DFT results

SevenNet-0 (machine-learned potential) gives Ta2Ti2WRu3 [P4mm] a single-crystal elastic constant C44 of 39.30 GPa, an isotropic Poisson ratio (VRH) of 0.411, a longitudinal sound velocity v_l (polycrystalline) of 4.439 km/s, a S-wave velocity of the polycrystalline material of 1.723 km/s and a Debye characteristic temperature from elastic data of 231.7 K.
OFR2 gives Au4In3Sb3 [P3m1] (+2% biaxial strain in the (0001) plane, other dimensions held) a DOS near E_F (about ±0.2 eV) of 0.393 states/eV per atom.
PET-OMat-S (machine-learned potential) gives VTiHfN4 [Cmc2_1] (remark: without LO-TO splitting) a maximum zone-center phonon frequency (no LO-TO splitting) of 722 cm⁻¹.
PBEsol+DMFT predicts that NiRh2Lu [P4/mmm] has a largest persistent d-electron local moment in the paramagnet of 0.224 μ_B, a maximum equal-time d-shell moment of 1.209 μ_B and a mass enhancement factor of 1.412.
r2SCAN gives Nb6C5N [P-31m] an a of 5.357 Å, a c of 5.366 Å, a volumetric mass density of 7.865 g/cm3 and a mean nearest-neighbour (NN) spacing of 2.227 Å.
HSE06+D3 gives WS2 [P-6m2] (at 0.5 GPa) an a of 3.139 Å, a c of 19.16 Å, a volumetric mass density of 7.557 g/cm3, a mean nearest-neighbour (NN) spacing of 2.390 Å, a distance from tungsten to the closest atom in its first coordination shell of 2.390 Å and a maximum first-shell bond length around tungsten of 2.390 Å. Experimentally, WS2 (hexagonal, P63/mmc) at ambient pressure has a density of 7.5 g/cm³ (298 K).
HISS predicts that NiCuAl4Ru6 [P3m1] has a theoretical E_gap of 0.0 eV.
PBEsol gives TaLi2O3 [C2/c] a theoretical E_gap of 0.0 eV.
SOGGA predicts that AlAuAg2 [P4/mmm] has a Debye characteristic temperature from elastic data of 232.2 K.
optB88-vdW predicts that TlMgBiI6 [P312] has an atomic volume of 42 Å³/atom.
r2SCAN gives C3Si7 [Cm] (+2.4% biaxial strain in the (001) plane) an atomic volume of 14 Å³/atom.
BLYP predicts that HfSrBaS4 [Cmmm] (+0.5% biaxial strain in the (001) plane) (remark: doubtful) has a conduction-band effective mass of 0.26 m_0.
AM05 predicts that PbGeSi4N8 [I-4] has a theoretical smallest direct gap of 2.324 eV.
AK13 gives ScGa2In5N8 [P3m1] a conduction-band effective mass of 0.19 m_0.
revPBE0 gives ErSb2O4Cl [P4/mmm] a theoretical E_gap of 2.5 eV.
PET-OMat-S (machine-learned potential) predicts that stannite SnHgCu2S4 has an atomic volume of 22 Å³/atom.
HSE06 gives Cd2MgTe3 [C2] (+1.5% shear strain between [100] and [010]) a theoretical E_gap of 1.5 eV.
r²SCAN+D4 gives C2HCl5 [Pnma] (+0.8% uniaxial strain along [001]) a theoretical smallest direct gap of 4.869 eV.
r2SCAN gives Y4P3Bi [Pm-3m] a polycrystalline shear modulus in the Voigt-Reuss-Hill approximation of 54.17 GPa, a Young's modulus (Voigt–Reuss–Hill average) of 132.5 GPa, a single-crystal elastic constant C11 of 185.4 GPa, a single-crystal elastic constant C12 of 26.71 GPa, a single-crystal elastic constant C44 of 41.78 GPa and an isotropic Poisson ratio (VRH) of 0.223.
HSE06 gives Mo2As3 [C2/m] (+2% uniaxial strain along [001]) a theoretical E_gap of 0.0 eV.
revTPSS predicts that ZrGa2-type Al2Ti has an atomic volume of 16 Å³/atom. Experimentally, Al2Ti (Cmmm) has a volume of 16.09 Å³/atom (diffraction).
r²SCAN+D4 gives LaCuOSe [P4/nmm] a lowest zone-center optical phonon frequency (negative if imaginary) of 44.66 cm⁻¹, a mean high-frequency relative permittivity of 7.164 and a static refractive index n(0) averaged over directions of 2.676.
PBEsol predicts that hcp Co (-2.4% uniaxial strain along [1-100]) has an atomic volume of 10 Å³/atom. Experiment gives unstrained Co (P63/mmc) a volume of 11.07 Å³/atom (diffraction).
MACE-MPA-0 (machine-learned potential) predicts that Fe3Co4 [I4/mmm] has an E_f of 0.0 eV per atom.